DFT results

Stillinger-Weber (force field) gives Cd3Zn5S8 (P3m1) (+3% uniaxial strain along [1-100]) a mean atomic volume of 21.8 Å³/atom.

PET-OMat-S (machine-learned potential) predicts that tetragonal VMnC (#119) (remark: without LO-TO splitting) has a highest Γ-point phonon frequency of 755 cm⁻¹.

PET-OMAD-S (machine-learned potential) gives orthorhombic Pb2ZrSnO6 (#25) (+1.2% biaxial strain in the (010) plane) a mean atomic volume of 14.3 Å³/atom.

DFT (LDA) predicts that La2GeI2 (R-3m) (remark: doubtful) has a hole effective mass (harmonic mean over directions) of 0.380 m₀.

DFT (r2SCAN) gives monoclinic InP3O9 (#9) (-1.5% biaxial strain in the (001) plane) a maximum first-shell O–neighbour separation r_max of 1.593 Å and a relative change in the (001) interplanar spacing of 1.078 %.

PBEsol+U+D3 predicts that 3R-CuAlO2 (remark: doubtful) has a hole effective mass (harmonic mean over directions) of 2.886 m₀. Measurements on it find a hole mass of 0.6 m_e (delafossite 3R, single crystal, in the basal plane, 300 K, ARPES).

DFT (LDA) gives trigonal TiSn2S6 (#164) (+2.4% biaxial strain in the (0001) plane, other dimensions held) (remark: doubtful) an electron band mass of 0.39 m₀.

DFT (PBEsol) gives Li4ZrCO6 (C2) a heat of formation of -2.23 eV/atom.

DFT (r2SCAN) gives hexagonal BN (-3% uniaxial strain along [11-20], other dimensions held) a calculated minimum vertical band gap of 4.306 eV. Experimentally, BN (hexagonal (layered), P63/mmc) has a smallest direct gap of 6.42 eV (film, 300 K, photocurrent excitation spectroscopy).

DFT (r2SCAN) gives hexagonal Hf3TiAl2C2 (#187) a density of 8.650 g/cm^3, an average nearest-neighbor distance of 2.398 Å, a lattice parameter a of 3.215 Å and a cell length c of 28.36 Å.

PET-OMat-S (machine-learned potential) predicts that tetragonal BeCo3O4 (#121) (remark: not the ground state) has an elastic stiffness c44 of 83.02 GPa, a Poisson's ratio (Voigt–Reuss–Hill average) of 0.318, a polycrystalline P-wave velocity of 6.599 km/s, a vt (polycrystal) of 3.409 km/s and a Debye temperature ΘD from the average sound velocity of 515.6 K.

PBEsol+D3 predicts that a freestanding sheet of As2S3 (+2% uniaxial strain in its plane, at right angles to a shortest lattice vector, other dimensions held) has a strain energy per atom of 2.528 meV/atom and an in-plane uniaxial stress (+ tensile, − compressive) of 0.862 N/m.

DFT (PBE) gives tetragonal Dy4Ni3Bi8 (#115) a lattice parameter a of 4.530 Å and a cell length c of 18.77 Å.

DFT (PBE) gives B1 SrO a calculated energy band gap of 3.29 eV. Experimentally, it has a band gap of 6.0 eV.

DFT (r2SCAN) gives hexagonal Ta2Nb2ZrMoN6 (#174) a mean atomic volume of 11.6 Å³/atom.

DFT (PBE) gives orthorhombic ZnAl2P2I2 (#42) (C2 order with 100% unlike pairs) a configurational energy relative to the ordered C2 structure containing 50% unlike pairs of -17.20 meV/atom.

MACE-MPA-0 (machine-learned potential) gives monoclinic HfSi5C6 (#6) a mean atomic volume of 11.4 Å³/atom.

DFT (r2SCAN) predicts that rhombohedral Na2TaNbO6 (#146) (-1% biaxial strain in the (0001) plane) has a strain energy per atom of 2.151 meV/atom and a ⟨σ∥⟩ (tension positive) of -2.870 GPa.

HSE06@PBE gives YGaN2 (R-3m) a calculated minimum vertical band gap of 2.739 eV.

SevenNet-0 (machine-learned potential) predicts that tetragonal Ba2BiTaO6 (#123) has a mean atomic volume of 16.3 Å³/atom.

DFT (PBE) predicts that trigonal MgCdSe2 (#156) (P3m1 order with 12% unlike pairs) has a mean atomic volume of 28.4 Å³/atom.

DFT (PBE) predicts that monoclinic MgCdZnO3 (#8) (+3% biaxial strain in the (001) plane, other dimensions held) (remark: doubtful) has a strain energy per atom of 16.14 meV/atom.

DFT (PBE) gives monoclinic NiSnNb2O8 (#12) (+1% biaxial strain in the (001) plane, other dimensions held) a net magnetization of 0.17 μB/atom.

DFT (PBEsol) gives SrBaHf2O6 (P4/mmm) a heat of formation of -3.50 eV/atom.